Simulation summary

Q: What does DFT (PBEsol) give for Co6TiSi4 [P-6m2, hexagonal] (at 2 gigapascals)?
A: The calculated band gap is 0.0 eV.

Task: estimate the MACE-MPA-0 (machine-learned potential) result for AuIn [Pnma, orthorhombic] (ε_[100] = +2.4%, uniaxial).
Answer: volume per atom 22 Å^3/atom

Q: What does DFT (PBEsol) give for C6H12N2Te4Sn [C2/c]?
A: The conduction-band effective mass is 1.81 m_0.

Q: What does r2SCAN meta-GGA give for Sr2AuAsO6 [C2/m, monoclinic] ((010) plane strained biaxially by +1.5%, remaining dimensions unchanged) (remark: doubtful: two programs disagree under PBEsol)?
A: The E_strain is 4.766 meV per atom.

Task: estimate the rev-vdW-DF2 result for C2H4O2SSe [Pc] (at 1.5 GPa).
Answer: conduction-band effective mass 0.94 m_0

Q: What does DFT (PBEsol) give for infinite-layer nickelate GdNiO2 (at 8 gigapascals)?
A: The volume per atom is 11 Å^3/atom.

Q: What does r2SCAN+D3(BJ)-ATM give for TaRuW2Mo2 [I4/mmm]?
A: The calculated band gap is 0.0 eV.

Task: estimate the HSE06 hybrid DFT result for RbKCu4Cl4I2 [Pm, monoclinic] (ε_biax = +3% in the (100) plane).
Answer: conduction-band effective mass 0.37 m_0

Q: What does DFT (PBEsol) give for TiZr5C6 [C2/m, monoclinic]?
A: The electronic density of states near the Fermi level (within about 0.4 eV) is 0.163 states/eV per atom.

Task: estimate the r2SCAN meta-GGA result for La4NbAs2Te [P2/m].
Answer: electronic density of states near the Fermi level (within about 0.2 eV) 0.939 states/eV per atom, VRH shear modulus G 25.78 GPa, E_Hill 67.16 GPa, VRH Poisson's ratio 0.303, vL (polycrystal) 3.828 km/s and shear sound speed (polycrystalline) 2.036 km/s

Task: estimate the DFT (PBEsol) result for TaPd6Zn [P4/mmm, tetragonal] (at 12 gigapascals).
Answer: volume per atom 14 Å^3/atom

Task: estimate the DFT-LDA result for ScTiNi2 [P4/mmm, tetragonal].
Answer: electronic density of states near the Fermi level (within about 0.2 eV) 1.038 states/eV per atom and average band velocity magnitude at EF 3.179 10⁵ m/s

Task: estimate the MACE-MPA-0+D3(BJ) (machine-learned potential) result for Cu2In2S3Te [C2, monoclinic] (at 1 gigapascals).
Answer: volume per atom 23 Å^3/atom

Q: What does r2SCAN meta-GGA give for Cr8Pt [I4/mmm, tetragonal] (cell parameters taken from V8Pt)?
A: The bulk modulus is 148 GPa.

Q: What does MACE-MPA-0 (machine-learned potential) give for Zr4NiGaN2 [P-6m2, hexagonal] (ε_biax = +1.5% in the (0001) plane)?
A: The E_strain is 5.151 meV per atom and the avg. in-plane stress (+ = tension) is 3.543 GPa.

Task: estimate the r2SCAN+rVV10 result for Ti3TaMn4 [C2/m, monoclinic].
Answer: formation energy per atom -0.1 eV atom⁻¹

Task: estimate the HSE06 hybrid DFT result for MgPb4S5 [R-3m] (-1% uniaxial strain along [11-20]).
Answer: volume per atom 25 Å^3/atom

Q: What does mBJ give for Mg8SSe7 [P3m1, trigonal]?
A: The conduction-band effective mass is 0.28 m_0.

Task: estimate the DFT (PBEsol) result for FeAu9Cu2 [P4/mmm].
Answer: formation energy per atom 0.0 eV atom⁻¹

Q: What does SCAN+rVV10 give for L12 FePt3 (remark: not the ground state)?
A: The electronic density of states near the Fermi level (within about 0.2 eV) is 0.806 states/eV per atom, the average band velocity magnitude at EF is 4.264 10⁵ m/s, the electron spin polarization in an energy window around EF is -19.90 % and the maximum spin magnetic moment on a single atom is 3.508 μ_B.
Measurements on FePt3 (Pm-3m) find an ordered moment of 3.3 μB (for Fe, neutron diffraction).

Task: estimate the HSE06 hybrid DFT result for beta-FeSi2 (ε_biax = +3% in the (100) plane).
Answer: calculated minimum direct band gap 1.693 eV, mh* (harmonic average over directions) 0.270 m_0, E_strain 31.53 meV per atom and avg. in-plane stress (+ = tension) 13.22 GPa
In the lab, unstrained FeSi2 (Cmce) shows a smallest direct gap of 0.83 eV and a hole mass of 0.9 m_e (multi-band fit to Udono's measured conductivity).

Q: What does r2SCAN meta-GGA give for Cr7S8 [C2/m, monoclinic] (remark: not the ground state; doubtful: it includes the strain energy of another functional's geometry)?
A: The formation energy per atom is -0.8 eV atom⁻¹.

Task: estimate the DFT (PBEsol) result for Ag2PtF6 [P-3m1, trigonal] (remark: doubtful: the cell is unstable against strain in DFT).
Answer: elastic tensor component C11 93.61 GPa, elastic tensor component C12 56.59 GPa, elastic tensor component C13 48.06 GPa, elastic tensor component C33 67.73 GPa and elastic tensor component C44 -7.13 GPa

Q: What does TASK give for Cu3P [Pm-3m, cubic]?
A: The mh* (harmonic average over directions) is 0.865 m_0.